We ran r2SCAN+D3(BJ) on GaBr2I [C2/m] (at 6 GPa) and found that its lattice constant a is 11.52 Å, its lattice constant b is 6.913 Å, its lattice constant c is 6.734 Å, its density is 5.204 g/cm³, its mean distance to the nearest neighbour is 2.338 Å and its shortest distance from Ga to its first shell of neighbours is 2.250 Å.
When CdCu6In intermetallic [P-6m2] is calculated with PET-OMat-S (machine-learned potential), the formation energy is 0.0 eV per atom.
When CdZnSe2 (cadmium zinc selenide) [Pna21] is calculated with MS-B86bl, the calculated band gap is 1.2 eV. Measurements on CdZnSe2 (alloy, F-43m) find a band gap of 2.1 eV (experimental value quoted from Adachi's 2009 compilation).
When PuGa3 intermetallic [Pm-3m] is calculated with PET-OMat-S (machine-learned potential), the formation energy is -0.4 eV per atom.